Calculated properties

PBEsol predicts that chalcopyrite As2CdSn (+1.6% biaxial strain in the (110) plane) has a lowest zone-center optical phonon frequency (negative if imaginary) of 42.68 cm-1.
PBEsol gives AuV (P4/nmm, no. 129) a volume per atom of 15 Å^3/atom.
r2SCAN predicts that Al2BaSe4 (I4/m, no. 87) has an electron effective mass of 0.51 m0.
PBEsol gives Al3IrNiPt (P4mm, no. 99) a near-Fermi-level density of states (DOS, window half-width ≈ 0.2 eV) of 0.312 states/eV per atom, a Voigt–Reuss–Hill shear modulus of 75.78 GPa, a Young's modulus (Voigt–Reuss–Hill average) of 202.5 GPa, a C11 of 287.8 GPa, a C12 of 149.2 GPa and a C13 of 187.3 GPa.
rev-vdW-DF2 predicts that HfNbCSn (P-6m2) has a volume per atom of 16 Å^3/atom.
HISS+SOC gives BiScSeTe2 (R-3m, no. 166) (remark: doubtful: the gap is so narrow that the bands may be crossed or inverted) a theoretical band gap Eg of 0.0 eV.
r2SCAN predicts that α-SSn (Pnma, no. 62) (at 4.5 GPa) has a volume per atom of 23 Å^3/atom. In experiments on SSn (Pnma) at ambient pressure, the volume is 24.19 Å³/atom (diffraction).
evGW0@r2SCAN predicts that InAlN2 (R3m) has a theoretical Eg^dir of 2.049 eV. In the lab, Al0.5In0.5N (alloy, wurtzite, P63mc) shows an optical gap of 2.56 eV (film, sputtered on sapphire, degenerate n-type 10^20-10^21 cm-3, Burstein-Moss shifted).
optB88-vdW predicts that Ge3SiSn2 (P3m1, no. 156) has a volume per atom of 28 Å^3/atom.
r2SCAN+rVV10 gives Se6Sn2Ti (C2/m, no. 12) (remark: without LO-TO splitting) a highest Γ-point phonon frequency of 270 cm-1.
MEAM (force field) gives CoFeNi2 (P4/mmm, no. 123) (-2% biaxial strain in the (001) plane) (remark: without LO-TO splitting) a highest Γ-point phonon frequency of 320 cm-1.
r2SCAN gives Li2LaInO4 (I-42m) an electron effective mass of 0.52 m0.
r2SCAN+SOC predicts that CdHg3SSe2Te (Cm, no. 8) has a formation energy referenced to the R3m phases of CdHg3Se3Te and CdHg3S3Te of 2.048 meV/atom.
LDA predicts that As5B2In3 (Imm2, no. 44) has a volume per atom of 21 Å^3/atom.
PBEsol predicts that CdMgS3Zn (R3m, no. 160) (-1% uniaxial strain along [11-20]) has a volume per atom of 22 Å^3/atom.
PBEsol gives C3Ta2V3W (P3m1, no. 156) an intrinsic resistivity at 300 K of 23 micro-ohm cm.